Cd5HgS4Se2 in P3m1; HSE; calculated E_g^dir: 1.303 eV
ScZrTaO6 in P-31c, no. 163, on the lattice of ScTiTaO6; DD-r²SCANH; calculated E_g^dir: 5.976 eV
SiGe7 in P-4m2, +1.5% uniaxial strain along [001]; M06; calculated E_g^dir: 1.190 eV
Hf2PtS6 in C2/m, no. 12, at 6 GPa; optB88-vdW; calculated E_g^dir: 0.658 eV
Sr3Fe3Si2NbO14 in P321, no. 150, spins 120° order; r²SCAN; calculated E_g^dir: 2.322 eV
bismuthinite (bismuth sulfide) in Pnma, no. 62, at 2 GPa; PBEsol+D3; calculated E_g^dir: 1.193 eV [experiment: Bi2S3 (Pnma): smallest direct gap 1.7 eV (electrodeposited film)]
BaCaTi2O6 in Pmm2, no. 25, +2.4% biaxial strain in the (100) plane, other dimensions held; evGW@r²SCAN; calculated E_g^dir: 5.778 eV
TlIBr6 in P-1, no. 2, on the lattice of KIBr6; HSE; calculated E_g^dir: 2.699 eV
Sc4N2Te3 in Pnma, -1.5% uniaxial strain along [100]; r²SCANh; calculated E_g^dir: 1.902 eV
Zn3Al2S5Se in R3, +3% biaxial strain in the (0001) plane, other dimensions held; revPBE0; calculated E_g^dir: 3.886 eV; median energy of optical excitations: 8.147 eV
MgPbSe2 in C2/m, no. 12; LDA (VWN); calculated E_g^dir: 1.403 eV
urea (CH4N2O) in P-421m, at 1 GPa; HSE06+D3; calculated E_g^dir: 6.778 eV; m_h* (harmonic average over directions): 4.545 m_0 [experiment: CH4N2O (P-421m) at ambient pressure: optical gap 6.18 eV (optical data)]
cubic double perovskite Ba2UZnO6, +4.5% biaxial strain in the (001) plane; HSE; calculated E_g^dir: 3.569 eV
CuScSeTe in R3m, no. 160; GGA-PBEsol (remark: doubtful: the gap is so narrow that the bands may be crossed or inverted); calculated E_g^dir: 0.954 eV
KNbO3 in Amm2, +4.5% shear strain between [001] and [100]; revPBE0 (remark: doubtful: the cells may differ in a second way, such as a distortion that only some of them made, so their differences needn't come from the stated change); calculated E_g^dir: 5.400 eV
Mg3Cd2Zn3O8 in Cm, no. 8, at 6 GPa; HSE06@PBE; calculated E_g^dir: 2.082 eV